When LiO₂ (P4₂/mnm) is calculated with DFT (r2SCAN), the E_form is -0.74 eV per atom.
We ran rev-vdW-DF2 on NbWRe₂Te₈ (Pmm2) and found that its mean density of states in a window of roughly ±0.4 eV centred on E_F is 0.527 states/eV per atom.
When C₅H₁₂Se₄ (I4̄) is calculated with r2SCAN+rVV10, the E_form is -0.03 eV per atom.
We ran DFT-PBEsol on β-MgMoO₄ ((001) in-plane biaxial strain of -2.25%) and found that its V/N is 13.0 Å^3/atom. Experiment gives unstrained MgMoO4 (C2/m) a volume of 13.23 Å³/atom (293 K, diffraction).
We ran DFT (r2SCAN) on Cu₂HgSnSe₄ (Fmm2) and found that its a-axis length is 8.297 Å, its lattice constant b is 8.303 Å, its unit-cell parameter c is 11.48 Å, its theoretical density is 6.401 g/cm3 and its avg. NN distance r_NN is 2.474 Å. When Cu2HgSnSe4 (tetragonal, I-42m) is measured, the density is 6.45 g/cm³ (experimental density).
When TaRhNi₄ (F4̄3m) ((111) in-plane biaxial strain of -2%) is calculated with DFT-PBEsol, the V/N is 11.5 Å^3/atom.
When In₃AlN₃As (Pm) ((100) in-plane biaxial strain of -1.2%) is calculated with PET-OMat-S+D3(BJ) (machine-learned potential), the V/N is 16.7 Å^3/atom.
We ran r2SCAN+rVV10 on ZnSnSSe (P6₃mc) and found that its m_e* is 0.43 m0.